DFT results

With r2SCAN+rVV10, we obtain for Ge₃S₂Te₄ (space group P3m1, #156) ((0001) in-plane biaxial strain of -1%) an atomic volume of 25.1 Å³ per atom. With r2SCAN, we obtain for IrV₅ (space group Cmmm, #65) ((100) in-plane biaxial strain of -1.5%) a d_max from V to its first coordination shell of 3.040 Å and a perpendicular strain ε_⊥ along the (100) normal of 1.493 %. Calculations on SbSe₂ (space group C2/m, #12) ((001) in-plane biaxial strain of +2%) with HSE06+D3 yield a perpendicular strain ε_⊥ along the (001) normal of -2.169 %. Calculations on CuAu₂La₂ (space group C2/m, #12) with r2SCAN yield a near-Fermi-level density of states (DOS, window half-width ≈ 0.2 eV) of 0.738 states/eV per atom. With MACE-MPA-0 (machine-learned potential), we obtain for Nb2VCr2N5 (space group R3m) (remark: without LO-TO splitting) an ω_max(Γ) of 499 cm⁻¹. With r2SCAN+D3(BJ)-ATM, we obtain for Sr₄Te₃ (space group R3̄m, #166) an atomic volume of 40.8 Å³ per atom. Calculations on AlCuMgTe₃ (space group Cm, #8) with HSE06 yield a bulk modulus K of 46 GPa. With HSE06, we obtain for TiNbBi (space group P4/nmm) a bulk modulus K of 138 GPa. With PBEsol, we obtain for Lu₆Se₅ (space group C2/m, #12) (constrained to the Sc₆Se₅ lattice) a bulk modulus K of 119 GPa. With WC, we obtain for Sb₂S₂Te (space group I4/mmm, #139) a near-Fermi-level density of states (DOS, window half-width ≈ 0.2 eV) of 0.330 states/eV per atom. With SevenNet-l3i5 (machine-learned potential), we obtain for ordered GaAs₀.₅Sb₀.₅ (space group R3m, #160) an atomic volume of 26.4 Å³ per atom. With PBEsol, we obtain for Fe14AlSn (space group Cmmm) (-1% biaxial strain in the (010) plane) a near-Fermi-level density of states (DOS, window half-width ≈ 0.4 eV) of 0.963 states/eV per atom, an electron spin polarization in an energy window around E_F of 0.69 %, a largest on-site spin moment of 2.340 μ_B, a ΔE vs. the undeformed cell of 2.744 meV per atom and a half-trace of the in-plane stress tensor (compression negative) of -3.506 GPa. With PBEsol, we obtain for RuLiO₃ (space group R3̄, #148) an atomic volume of 10.5 Å³ per atom. Measurements on unstrained SiC (4H, P63mc) find an electron mass of 0.36 m_e (conductivity). Calculations on 4H-SiC (+3% [11̄00]/[112̄0] shear strain) with BLYP yield a m_e* of 0.36 mₑ. With PBEsol, we obtain for W4NiGaS8 (space group F-43m) an E_f of -0.69 eV/atom. With PBEsol, we obtain for Al₅Co₂Ti (space group P2/m, #10) an atomic volume of 13.6 Å³ per atom. Measurements on TlKO (C2/m) find a = 12.87, b = 3.621, c = 6.286 Å (structure determination, on the paper's own axes). With PBEsol, we obtain for TlKO (space group C2/m, #12) (-3.6% axial strain in the [010] direction) an a of 13.00 Å, a unit-cell parameter b of 3.475 Å, a length of lattice vector c of 6.298 Å, a ρ_calc of 6.371 g/cm^3, an average nearest-neighbor distance of 2.449 Å and a shortest Tl–X distance (X in the first shell) of 2.362 Å. With HSE06, we obtain for Ba5Bi2OTe (space group P4/mmm) an atomic volume of 39.3 Å³ per atom. Calculations on Cd₃MgSTe₃ (space group R3m, #160) with PBEsol yield a calculated minimum direct energy gap of 0.448 eV. With r2SCAN, we obtain for PtIrRuMo₃ (space group Amm2, #38) (+2.4% axial strain in the [001] direction) (remark: doubtful) a ΔE vs. the undeformed cell of 8.275 meV per atom. With PET-OMat-S (machine-learned potential), we obtain for Zn₄Sn₃S₃Se₄ (space group R3m, #160) (remark: doubtful: it relaxed to a cell whose proportions differ from the given one's by over 8%) an E_f of -0.45 eV/atom. Calculations on Ta₈CP₃ (space group P422, #89) with SevenNet-l3i5 (machine-learned potential) yield a VRH shear modulus G of 81.75 GPa, a Hill-averaged Young's modulus of 218.9 GPa, an elastic stiffness c11 of 351.9 GPa, an elastic stiffness c12 of 164.9 GPa, an elastic stiffness c13 of 186.4 GPa and an elastic stiffness c33 of 269.3 GPa. Calculations on PtNb₇ (space group I4/mmm, #139) with PET-OMat-S (machine-learned potential) yield an E_f of -0.19 eV/atom. Calculations on Sn₂InAu₈ (space group C2/m, #12) with mBEEF (remark: doubtful: it includes the strain energy of another functional's geometry) yield an E_f of -0.07 eV/atom.